Calculated properties

HfAl₂BaO₆ (space group P4/mmm)
functional: MACE-MPA-0+D3(BJ) (machine-learned potential)
Voigt–Reuss–Hill shear modulus: 95.92 GPa
E_Hill: 245.6 GPa
second-order elastic constant C11: 285.6 GPa
second-order elastic constant C12: 174.3 GPa
second-order elastic constant C13: 109.1 GPa
second-order elastic constant C33: 323.0 GPa

BeCd2Te3 (space group P3m1)
functional: GGA-PBEsol
Voigt–Reuss–Hill shear modulus: 17.19 GPa
E_Hill: 45.74 GPa
second-order elastic constant C11: 65.93 GPa
second-order elastic constant C12: 30.69 GPa
second-order elastic constant C13: 31.29 GPa

zinc-blende MgS
functional: MACE-MPA-0 (machine-learned potential)
Voigt–Reuss–Hill shear modulus: 19.51 GPa
E_Hill: 52.49 GPa
energy relative to the rock-salt phase: 9.98 meV atom⁻¹
Poisson's ratio νH in the Hill approximation: 0.345
longitudinal acoustic velocity (polycrystalline average): 6.402 km/s
vt (polycrystal): 3.112 km/s

PtCoFe₂ (space group Immm)
functional: PET-OMat-S (machine-learned potential)
Voigt–Reuss–Hill shear modulus: 56.58 GPa
E_Hill: 153.4 GPa
Poisson's ratio νH in the Hill approximation: 0.356
longitudinal acoustic velocity (polycrystalline average): 4.605 km/s
vt (polycrystal): 2.180 km/s
Debye temperature ΘD from the average sound velocity: 312.6 K

InBN₂ (space group P4̄m2)
functional: PET-OMAD-S (machine-learned potential)
Voigt–Reuss–Hill shear modulus: 118.6 GPa
E_Hill: 300.2 GPa
second-order elastic constant C11: 394.7 GPa
second-order elastic constant C12: 71.23 GPa
second-order elastic constant C13: 146.3 GPa
second-order elastic constant C33: 416.6 GPa

Nb₄TiC₂N₃ (space group R3̄m)
functional: PET-MAD-S 1.6 (machine-learned potential)
Voigt–Reuss–Hill shear modulus: 115.5 GPa
E_Hill: 301.6 GPa
second-order elastic constant C11: 399.7 GPa
second-order elastic constant C12: 160.0 GPa
second-order elastic constant C13: 207.2 GPa
second-order elastic constant C33: 376.2 GPa

Ti₂CuLaO₆ (space group P4/mmm)
functional: MACE-MPA-0 (machine-learned potential)
Voigt–Reuss–Hill shear modulus: 55.38 GPa
E_Hill: 152.3 GPa
second-order elastic constant C11: 332.4 GPa
second-order elastic constant C12: 119.5 GPa
second-order elastic constant C13: 149.7 GPa
second-order elastic constant C33: 326.6 GPa

PdMoWSi₃ (space group Amm2)
functional: MACE-MPA-0 (machine-learned potential)
Voigt–Reuss–Hill shear modulus: 75.59 GPa
E_Hill: 202.9 GPa
Poisson's ratio νH in the Hill approximation: 0.342
longitudinal acoustic velocity (polycrystalline average): 5.818 km/s
vt (polycrystal): 2.852 km/s
Debye temperature ΘD from the average sound velocity: 395.6 K

ordered In₀.₅Al₀.₅O (space group P6₃/mmc)
functional: MACE-MPA-0 (machine-learned potential)
Voigt–Reuss–Hill shear modulus: 73.83 GPa
E_Hill: 187.4 GPa
second-order elastic constant C11: 253.8 GPa
second-order elastic constant C12: 97.43 GPa
second-order elastic constant C13: 23.13 GPa
second-order elastic constant C33: 432.5 GPa

zinc-blende AlSb
functional: CHGNet 0.3.0+D3(BJ) (machine-learned potential)
Voigt–Reuss–Hill shear modulus: 1.69 GPa
E_Hill: 5.01 GPa
second-order elastic constant C11: 54.65 GPa
second-order elastic constant C12: 54.01 GPa
second-order elastic constant C44: 4.20 GPa
Poisson's ratio νH in the Hill approximation: 0.485
measured: shear modulus 31.9 GPa, Young's modulus 79.4 GPa (zincblende, isotropic polycrystal average), C11 87.7 GPa, C12 44.2 GPa (300 K), C44 41.6 GPa (cubic ZnS structure), Poisson's ratio 0.26 (polycrystal, 298 K)

NiLa₂GeO₆ (space group P4/mmm)
functional: PET-OMat-S (machine-learned potential)
Voigt–Reuss–Hill shear modulus: 81.60 GPa
E_Hill: 210.5 GPa
second-order elastic constant C11: 306.5 GPa
second-order elastic constant C12: 87.59 GPa
second-order elastic constant C13: 102.4 GPa
second-order elastic constant C33: 303.9 GPa

Cu₆MoZr (space group Pmm2)
functional: EAM (force field)
Voigt–Reuss–Hill shear modulus: 36.45 GPa
E_Hill: 97.16 GPa